First-principles data

At the r2SCAN level, ScTiSi2 (Pbcm) shows a volume of 16 Å³ per atom. According to r2SCANh, La2NCl2F (Ibam) has a volume of 20 Å³ per atom. According to r2SCAN+rVV10, InTeI (Pmn21) has a volume of 39 Å³ per atom. Experiment gives InTeI (P21/c) a volume of 38.96 Å³/atom (diffraction). According to r2SCAN+rVV10, CuCl$_{2}$·2H$_{2}$O (Pmna) has a volume of 12 Å³ per atom. In the lab, CuCl2·2H2O (Pmna) shows a volume of 12.24 Å³/atom (100 K, diffraction). According to r2SCAN+U, cobalt manganese oxide (CoMnO$_{2}$) (I$\bar{4}$2d) has a volume of 13 Å³ per atom. At the r2SCAN+rVV10 level, thallium manganese chromium oxide (Tl$_{2}$MnCr$_{2}$O$_{6}$) (Pnma) shows a volume of 13 Å³ per atom. According to PBE, potassium manganese iron sulfide (K$_{2}$Mn$_{2}$FeS$_{4}$) (C222) has a volume of 22 Å³ per atom. At the PBE level, strontium calcium nitride (Sr$_{3}$Ca$_{2}$N$_{10}$) (C2/m) shows a volume of 14 Å³ per atom. At the r2SCAN level, Pd2ScO4 (I41/a) shows a volume of 11 Å³ per atom. According to r2SCAN+D4, NH$_{4}$SiBr$_{3}$ (R3c) has a volume of 19 Å³ per atom. At the r2SCAN+U+rVV10 level, cesium iron chloride (Cs$_{2}$FeCl$_{4}$) (I4/mmm) shows a volume of 31 Å³ per atom. According to r2SCAN, AuBaGe$_{2}$Si (I4mm) has a volume of 22 Å³ per atom.